First-principles data

NbAgCo3Ni (R3m), -0.75% biaxial strain in the (0001) plane
functional: DFT-r2SCAN
lattice strain perpendicular to the (0001) planes: 0.533 %

Fr₂RbBiH₅F (I4mm)
functional: DFT-PBEsol
formation energy per atom: -0.43 eV/atom

Al₇P₂Sb₅ (R3m)
functional: PET-MAD-S 1.6+D3(BJ) (machine-learned potential)
average volume per atom: 26.4 Å³/atom

Zr₃Ir₆Fe₂Co (C2/m)
functional: DFT-r2SCAN
remark: doubtful: it relaxed to a cell whose proportions differ from the given one's by over 8%
theoretical energy gap: 0.00 eV

YAlO3 (Pnma), +2.4% uniaxial strain along [100], other dimensions held
functional: r²SCAN+D3(BJ)
min. optical phonon freq. at Γ (imag. as negative): 129.9 cm-1
average high-frequency dielectric constant: 3.833
long-wavelength index of refraction (isotropic average): 1.958
experimental value: unstrained YAlO3 (Pnma): refractive index 1.95; unstrained YAlO3 (orthorhombic distorted perovskite (Pbnm), Pnma): electronic permittivity 3.625 (single crystal, along b, 300 K, spectroscopic ellipsometry)

Pb3SnS4 (R-3m), at 2 GPa
functional: SCAN
theoretical energy gap: 0.18 eV

MgCd2HgTe4 (Amm2)
functional: HSE03
theoretical minimum direct energy gap: 1.030 eV

Ca₅Mg₃Si₄ (P-43m)
functional: DFT-r2SCAN
average electron effective mass: 0.45 m₀

ordered Al₀.₅In₀.₅NbO₄ (P2)
functional: DFT-PBEsol
average high-frequency dielectric constant: 5.207
long-wavelength index of refraction (isotropic average): 2.282

YInF4 (C2/c)
functional: r²SCAN+rVV10
average volume per atom: 17.6 Å³/atom

SnPtS4 (P3m1), 1 + 1 superlattice
functional: DFT (LDA)
average electron effective mass: 0.52 m₀

GaBP₂ (P3m1), -1.5% biaxial strain in the (0001) plane
functional: DFT-HSE06
min. optical phonon freq. at Γ (imag. as negative): 72.05 cm-1

Zr₂AuGa (I4/mmm)
functional: DFT-PBEsol
remark: without LO-TO splitting
highest phonon wavenumber at q = 0 (without LO–TO splitting): 219 cm-1

Sc₂In₃GaN₆ (C2/m)
functional: DFT-PBEsol
average electron effective mass: 0.19 m₀

D03 Cu₃Al, +2% biaxial strain in the (111) plane
functional: DFT-r2SCAN
a: 5.846 Å
mass density: 7.239 g/cm³
⟨dNN⟩: 2.485 Å
min. Cu–1NN distance: 2.485 Å
maximum distance from Cu to its first-shell neighbors: 2.547 Å
lattice strain perpendicular to the (111) planes: -0.730 %
experimental value: unstrained Cu3Al (Fe3Al type (D0_3), Fm-3m): a = 5.832 Å

ordered Ga₀.₂Al₀.₈Sb (I-4)
functional: PET-MAD-S 1.6 (machine-learned potential)
average volume per atom: 29.4 Å³/atom

Cu₂IrMg (P4/mmm)
functional: DFT-PBEsol
bulk elastic modulus: 164 GPa

Sr₂NbO₄ (I4/mmm)
functional: MACE-MPA-0 (machine-learned potential)
remark: without LO-TO splitting
highest phonon wavenumber at q = 0 (without LO–TO splitting): 556 cm-1

HfTeHBr (Cm)
functional: MACE-MPA-0+D3(BJ) (machine-learned potential)
highest zone-center phonon frequency of the computed cell: 1114 cm-1

In3Al3Sb2As4 (P3m1), -3% biaxial strain in the (11-20) plane
functional: DFT-HSE06
lattice strain perpendicular to the (11-20) planes: 2.149 %

Zr₂NiGa₃ (R-3m)
functional: DFT-r2SCAN
density of states N(E) averaged over approximately EF ± 0.4 eV: 0.741 states/eV per atom
highest zone-center phonon frequency of the computed cell: 289.4 cm-1

Au2Ga2SeS3 (Cm)
functional: DFT-r2SCAN
low-frequency dielectric constant: 9.0

anhydrite (CaSO4) (Cmcm), -0.8% uniaxial strain along [100]
functional: DFT-r2SCAN
a: 6.950 Å
b: 6.216 Å
cell parameter along the c axis: 7.013 Å
mass density: 2.985 g/cm³
⟨dNN⟩: 1.624 Å
min. S–1NN distance: 1.479 Å
experimental value: CaSO4 (Cmcm): a = 6.992, b = 6.24, c = 6.999 Å (diffraction, on the paper's own axes); unstrained CaSO4 (anhydrite, Cmcm): density 2.98 g/cm³ (from specific gravity)

Ba₂SrNBi (P4/mmm)
functional: DFT-r2SCAN
min. optical phonon freq. at Γ (imag. as negative): -36.74 cm-1

t-lanthanum orthovanadate
functional: DFT-PBEsol
bulk elastic modulus: 116 GPa
experimental value: LaVO4 (I41/amd): bulk modulus 93 GPa (nanostructure, high-pressure XRD)

W₂Pt (I4/mcm), on the lattice of W2Co
functional: DFT-r2SCAN
density of states N(E) averaged over approximately EF ± 0.2 eV: 0.546 states/eV per atom

MgCd₂WO₆ (R3), on the lattice of MgZn2WO6
functional: G0W0+BSE
binding energy Eb of the lowest-energy direct exciton: 0.670 eV
energy of the first bright exciton: 4.377 eV
index of refraction at 589 nm (excitons included): 2.323

Cs₂PbClI₄Br (I4mm)
functional: DFT-r2SCAN
formation energy per atom: -1.27 eV/atom

Ti₄CoCuAl₄ (Amm2)
functional: SevenNet-l3i5 (machine-learned potential)
average volume per atom: 14.8 Å³/atom

Na2S (Pnma)
functional: MACE-MPA-0+D3(BJ) (machine-learned potential)
formation energy per atom: -1.17 eV/atom
experimental value: Na2S (cubic, Fm-3m): formation enthalpy -372 kJ/mol (298 K)

CuTl₃Sb₂Te₂ (P-4m2)
functional: WC
remark: doubtful: it includes the strain energy of another functional's geometry
formation energy per atom: 0.05 eV/atom

alpha-As2Te3 (C2/m), -1% biaxial strain in the (001) plane
functional: r²SCAN+D3(BJ)
energy relative to the unstrained structure: 1.142 meV per atom
mean in-plane stress σ∥ (positive = tensile): -0.646 GPa